DFT results

| compound | space group | theory | remark | volume per atom [Å³ per atom] | measured |
|---|---|---|---|---|---|
| ZnTe | F-43m | DFT-PBEsol | - | 28 | volume 28.22 Å³/atom (diffraction) |
| phenacite-type Li₂O₄W | - | HSEsol | - | 13 | volume 13.61 Å³/atom (diffraction) |
| CsGdHgSe₃ | Cmcm | DFT-PBEsol | - | 31 | volume 31.44 Å³/atom (153 K, diffraction) |
| CRe₂ | P6₃/mmc | PBEsol, at 300 K with vibrations, on the crystal relaxed again in that | - | 11 | - |
| O₇V₄ | P-1 | PBE+D3 | - | 10 | volume 10.04 Å³/atom (diffraction) |
| fergusonite LaNbO₄ | C2/c | B3LYP | - | 15 | volume 13.95 Å³/atom (diffraction) |
| Ag3PO4 | P-43n | DFT-HSE06 | - | 14 | volume 13.68 Å³/atom (diffraction) |
| Heusler Co2FeGe | Fm-3m | optB88-vdW | - | 12 | - |
| Cr3Si-type AlMo₃ | - | optB88-vdW | - | 15 | - |
| NaBH4 | P42/nmc | rev-vdW-DF2 | - | 9 | - |
| tetragonal Si₂W | I4/mmm | BEEF-vdW | - | 14 | volume 13.48 Å³/atom (diffraction) |
| Mg7Si4O14(OH)2 | C2 | vdW-DF-cx | - | 9 | Mg7Si4O14(OH)2 (Pmma): volume 9.28 Å³/atom (diffraction) |
| tremolite (Ca₂H₂Mg₅O₂₄Si₈) | - | PBE0 | - | 11 | volume 11.04 Å³/atom (diffraction) |
| bixbyite-type O₃Tl₂ | - | DFT-r2SCAN | - | 15 | volume 14.65 Å³/atom (diffraction) |
| C15 Bi₂Cs | - | optB86b-vdW | - | 38 | - |
| bixbyite In2O3 | Ia-3 | rev-vdW-DF2 | - | 13 | volume 12.94 Å³/atom (diffraction) |
| tetragonal SiU₃ | - | PET-OMATPES (a learned potential that was trained on r2SCAN), at its own relaxed structure and not DFT's | - | 19 | volume 19.77 Å³/atom (diffraction) |
| BrNaO₃ | P2₁3 | r2SCAN0 | - | 15 | volume 15.09 Å³/atom (diffraction) |
| orthorhombic As₂O₅ | - | DFT-r2SCAN | - | 12 | volume 12.07 Å³/atom (diffraction) |
| INa | Fm-3m | r2SCAN+rVV10 | - | 33 | volume 33.90 Å³/atom (diffraction) |
| D022 VAl3 | I4/mmm | DFT-r2SCAN | - | 14 | - |
| F₄OW | P-1 | DFT-PBE | it relaxed far from the starting structure | 20 | F4OW (C2/m): volume 14.86 Å³/atom (diffraction) |
| senarmontite (O₃Sb₂) | - | DFT-PBEsol | - | 17 | volume 17.17 Å³/atom (diffraction) |
| σ-AlTa₂ | - | rVV10 | - | 17 | - |